DFT results

Q: What does GGA-PBEsol give for As1 Ca3 F3 (space group Pm3̄m)?
A: The lowest q = 0 optical phonon frequency ν_opt (minus sign if imaginary) is -172.0 1/cm, the average high-frequency dielectric constant is 3.690, the directionally averaged long-wavelength refractive index is 1.921 and the birefringence n_∥ − n_⊥ relative to the optic axis is 0.000.

Task: estimate the GGA-PBE result for La1 Nb1 O4 (space group P4̄m2).
Answer: cell volume per atom 12.8 Å³/atom
Measurements on La1 Nb1 O4 (C2/c) find a volume of 13.85 Å³/atom (diffraction).

Q: What does WC give for Hg1 S1 (space group P6₃mc) (+2.25% biaxial strain in the (0001) plane)?
A: The energy relative to the unstrained structure is 7.060 meV per atom and the average in-plane normal stress (+ tensile, − compressive) is 1.948 GPa.

Q: What does DFT-LDA give for As1 In1 N1 Sb1 (space group P3m1)?
A: The C44 is 25.33 GPa, the Poisson's ratio (Hill) is 0.365, the v_L (polycrystal) is 4.152 km/s, the polycrystalline transverse sound velocity is 1.914 km/s and the Debye temperature (elastic) is 228.8 K.